Simulation summary

When La5Sn3 (space group #193) is calculated with r²SCAN+rVV10, the volume is 34.2 Å³ per atom.
When rutile GeO2 (space group P42/mnm) is calculated with r²SCAN+U, the volume is 9.3 Å³ per atom. Measurements on GeO2 (P42/mnm) find a volume of 9.23 Å³/atom (diffraction).
We ran r2SCAN on CuSc17Ir6O36 (space group #1) and found that its bulk modulus is 184 GPa.
When La3LuSe6 (space group Pnnm) is calculated with r2SCAN, the density is 6.45 g/cm³, the energy above competing phases is -6 meV/atom and the cohesive energy is 5.43 eV/atom.